Calculated properties

In experiments on Ba3NiSb2O9 (P63mc), the volume is 14.15 Å³/atom (diffraction). revPBE+D3 predicts that Ba3NiSb2O9 (space group P63mc) has a cell volume per atom of 14 A^3/atom.
hybrid DFT (HSE06) predicts that chalcopyrite cadmium silicon arsenide has a cell volume per atom of 24 A^3/atom.